Computed values

PET-OMat-S+D3(BJ) (machine-learned potential) gives monoclinic TaNbAs2O10 (space group Pm) a volume of 11.7 Å³/atom.

PBE gives monoclinic ZnAl6SiN8 (space group Pm) a static dielectric constant of 9.2.

r²SCAN+rVV10 predicts that hexagonal GaTe (space group P6_3mc) has a volume of 30.4 Å³/atom. In experiments on GaTe (C2/m), the volume is 29.94 Å³/atom (diffraction).

PBEsol gives tetragonal CuSe (space group P4_2/mmc) a formation energy of 0.06 eV/atom. When CuSe (P63/mmc) is measured, the formation enthalpy is -39.6 kJ/mol (at 298 K, by calorimetry).

LDA gives trigonal Ga2AlN3 (space group P3m1) (+3% axial strain along [11-20] at fixed cross-section) a mean distance to the nearest neighbour of 1.915 Å, a shortest distance from Al to its first shell of neighbours of 1.887 Å and a longest distance from Al to its first shell of neighbours of 1.931 Å.

CHGNet 0.3.0 (machine-learned potential) predicts that cubic CsGeCl3 (space group Pm-3m) has a longitudinal speed of sound in a polycrystal of 3.634 km/s, a transverse speed of sound in a polycrystal of 1.766 km/s and an elastic Debye temperature of 188.7 K.

PET-OMat-S (machine-learned potential) predicts that monoclinic Ag3PO4 (space group C2/c) (-1% (010) biaxial strain) has an energy relative to the unstrained cell of 0.664 meV/atom and a mean in-plane stress, positive in tension of -0.731 GPa.

PBE gives rhombohedral ScInGa2O6 (space group R3) (+2% (0001) biaxial strain) a volume of 11.5 Å³/atom.

PBE gives cubic AgSn2 (space group Fm-3m) a volume of 26.7 Å³/atom.

PBEsol gives rhombohedral Na2HCl (space group R-3m) (+1% (0001) biaxial strain) a lowest optical phonon at the zone centre (negative if imaginary) of 127.5 cm⁻¹, a mean electronic relative permittivity of 2.852, a long-wavelength refractive index (mean over directions) of 1.689 and a birefringence (extraordinary less ordinary index) of -0.036.

r2SCAN gives orthorhombic Y3BiO4Se2 (space group Amm2) (+1% (010) biaxial strain) (remark: doubtful: the k-points may have missed a band edge, or a crossing of bands) a hole mass (harmonic mean over directions) of 0.726 m_e.

PBE predicts that Bi2MnFeO6 (space group R3) has a calculated band gap of 0.00 eV.

HSE06 predicts that rhombohedral Sb2Se2Te (space group R-3m) (+2% (0001) biaxial strain) has a calculated smallest direct gap of 0.376 eV.

r2SCAN gives CuO (space group P42/mmc) a lowest optical phonon at the zone centre (negative if imaginary) of 177.3 cm⁻¹.

Stillinger-Weber (force field) gives Zn5SSe3Te (space group Imm2) (+1.6% biaxial strain in the (001) plane) an energy relative to the unstrained cell of 4.213 meV/atom and a mean in-plane stress, positive in tension of 1.796 GPa.

SevenNet-0+D3(BJ) (machine-learned potential) predicts that InAlO3 (space group R3c) (remark: without LO-TO splitting) has a highest zone-center phonon of 670 cm-1.